At the DFT-PBE level, orthorhombic disodium selenate (Na2SeO4) (space group Fddd) shows a volume of 14.6 A^3/atom. Experimentally, Na2SeO4 (Fddd) has a volume of 13.94 Å³/atom (diffraction).